Compound & Space group & System & Method & Remark & Result & experimental value \\
\hline
Hf$_2$ZrCN$_2$ & #164 & - & PET-OMat-S (machine-learned potential) & - & bulk modulus K 240 GPa & - \\
galena (PbS) & Fm-3m & +2% uniaxial strain along [110] & GGA-PBE & - & calculated E$_g$ 0.18 eV & unstrained PbS (galena, Fm-3m): band gap 0.4 eV \\
AuInSn$_2$ & #164 & - & WC & - & near-Fermi-level density of states (DOS, window half-width ≈ 0.2 eV) 0.359 states/eV per atom; mean Fermi speed 9.340 10⁵ m/s & - \\
InGa3Te4 & P3m1 & - & DFT-LDA & - & volume per atom 30.0 A^3/atom & - \\
W$_2$Mo$_2$S$_7$Se & #156 & - & GFN1-xTB (tight binding) & doubtful: it relaxed to a cell whose proportions differ from the given one's by over 8% & volume per atom 17.5 A^3/atom & - \\
LaYO$_3$ & #164 & - & GGA-PBE & - & volume per atom 15.2 A^3/atom & - \\
ZnV$_2$O$_6$ & #5 & - & GGA-PBE & - & calculated E$_g$ 2.57 eV & ZnV2O6 (C2/m): band gap 2.09 eV (powder, diffuse reflectance) \\
Al$_3$PAsSb & #8 & +4.5% biaxial strain in the (001) plane, other dimensions held & GGA-PBEsol & - & E(ε) − E(0) 44.22 meV atom⁻¹; average in-plane stress (tensile positive) 6.018 GPa & - \\
ZrBeSi & #194 & +1.5% biaxial strain in the (10-10) plane & WC & - & volume per atom 14.6 A^3/atom & - \\
In$_4$Se$_3$S & #6 & - & SevenNet-l3i5+D3(BJ) (machine-learned potential) & without LO-TO splitting & top zone-centre optical mode 262 1/cm & - \\
LaBiGa$_2$O$_6$ & #164 & - & DFT-LDA & - & calculated E$_g$ 2.09 eV & - \\
cubic PbTiO$_3$ & #221 & started as Pm-3m & GGA-PBE & - & lowest zone-centre optic mode frequency (negative when imaginary) -181.3 1/cm; average high-frequency dielectric constant 8.534 & PbTiO3 (P4mm): electronic permittivity 7 (300 K) \\
Li2TiWO6 & R3 & - & GGA-PBEsol & doubtful: it includes the strain energy of another functional's geometry & enthalpy of formation -2.51 eV atom⁻¹ & - \\
α-Si$_3$N$_4$ & - & +1% biaxial strain in the (11-20) plane & HSE06+D4 & - & calculated E$_g$ 6.13 eV & unstrained Si3N4 (P31c): optical gap 5.6 eV (powder, diffuse reflectance edge) \\
Pd3P2S8 & P-3m1 & +3% uniaxial strain along [1-100] & PBE+D3(BJ) & - & static relative permittivity 8.0 & - \\
MnPtPd$_2$Ni$_4$ & #99 & - & PET-OMat-S (machine-learned potential) & without LO-TO splitting & top zone-centre optical mode 253 1/cm & - \\
ZnNi$_3$O$_4$ & #166 & -1% biaxial strain in the (0001) plane & mBJ & - & largest local magnetic moment (spin contribution) 1.722 μB & - \\
K$_5$NaS$_3$ & #189 & - & PBE+SOC & doubtful & harmonic mean of the directional hole effective masses 0.918 m_e & - \\
GaBP$_2$ & #115 & - & GGA-PBEsol & doubtful: the gap is so narrow that the bands may be inverted & electron effective mass 0.25 m_e & - \\
ε-Cu$_3$Sn & #59 & -3% uniaxial strain along [001] & PBE+D3(BJ) & - & near-Fermi-level density of states (DOS, window half-width ≈ 0.2 eV) 0.252 states/eV per atom & - \\
BaSrTi$_2$O$_6$ & #123 & - & r2SCAN meta-GGA & - & volume per atom 12.4 A^3/atom & - \\
TaO2Br & P4/mmm & - & GGA-PBEsol & - & calculated E$_g$ 1.18 eV & - \\
TaMn$_2$ & #194 & - & GGA-PBE & - & near-Fermi-level density of states (DOS, window half-width ≈ 0.4 eV) 1.459 states/eV per atom & - \\
SrSnO2 & P4mm & - & r2SCAN meta-GGA & doubtful: it relaxed to a cell whose proportions differ from the given one's by over 8% & calculated E$_g$ 1.57 eV & - \\
CdMnTe2 & Cm & -1.5% uniaxial strain along [100] & GGA-PBEsol & - & lattice parameter a 7.559 Å; b lattice parameter 4.530 Å; c lattice constant 7.708 Å; crystallographic density D$_x$ 5.608 g/cm^3; average nearest-neighbor distance ⟨d$_{NN}$⟩ 2.692 Å; shortest bond length from Mn to its first coordination sphere 2.663 Å & - \\
PbSnO$_2$ & #99 & +2% uniaxial strain along [001] & GLLB-SC & - & electron effective mass 0.32 m_e & - \\
CaHfAl$_5$Sb$_5$ & #8 & +1% biaxial strain in the (010) plane & GGA-PBEsol & - & volume per atom 22.9 A^3/atom & - \\
MoSSe & P63mc & - & PBE+D3(BJ) & - & volume per atom 18.4 A^3/atom & - \\
Pt$_2$BC$_2$ & #139 & - & GGA-PBEsol & - & volume per atom 10.3 A^3/atom & - \\
ZrVSiGe & Pmm2 & +2.4% biaxial strain in the (001) plane & GGA-PBEsol & - & volume per atom 16.2 A^3/atom & - \\
Sb$_2$RuFeO$_6$ & #146 & - & PET-OMat-S (machine-learned potential) & - & bulk modulus K 49 GPa & - \\
GeSi2O6 & C222 & - & r2SCAN meta-GGA & - & volume per atom 14.5 A^3/atom & - \\